Computed values

ScPdAg (space group P6_3/mmc, no. 194) | HSE06 | density of electronic states g(E) within roughly 0.2 eV on either side of the Fermi level: 0.514 states/eV per atom
PdNi2InSb (space group P3m1, no. 156), at a pressure of 5 GPa | HSE06 | volume per atom: 16 Å³/atom
TaMoC2 (space group R3m) | PBEsol | electron-phonon resistivity at 300 K: 23 μΩ cm
MoAl3 (space group P4/mmm) | OFR2 | volume per atom: 15 Å³/atom [experiment: MoAl3 (Cm): volume = 15.11 Å³/atom (diffraction)]